Calculated properties

HSE06 hybrid DFT run on Eu2W3O12 [C2/c, No. 15], on the r2SCAN structure (remark: on the structure from r²SCAN, of the electrons alone, at long wavelengths) finished: refractive index = 1.94, optical birefringence = 0.0442
BEEF-vdW run on 1T-TiTe2 finished: volume = 28.5 Å^3/atom; vs observed: volume 26.76 Å³/atom (diffraction)